Calculated properties

When orthorhombic MnCoSi in Pnma (-2% uniaxial strain along [010]) is calculated with r2SCAN meta-GGA, the lattice parameter along the a axis is 5.790 Å, the length of lattice vector b is 3.631 Å, the c is 6.796 Å, the D<sub>calc</sub> is 6.600 g/cc, the ⟨d<sub>NN</sub>⟩ is 2.330 Å and the minimum first-shell distance around Si is 2.232 Å. In the lab, MnCoSi (Pnma) shows a = 5.819, b = 3.691, c = 6.853 Å (diffraction, on the paper's own axes).
When Cu2 Sn2 Y1 in P4/nmm (-1% biaxial strain in the (001) plane) is calculated with r2SCAN meta-GGA, the lattice parameter along the a axis is 4.298 Å, the c is 10.85 Å, the D<sub>calc</sub> is 7.516 g/cc, the ⟨d<sub>NN</sub>⟩ is 2.684 Å, the minimum first-shell distance around Sn is 2.482 Å and the longest Sn–neighbour distance in the first coordination sphere is 2.637 Å.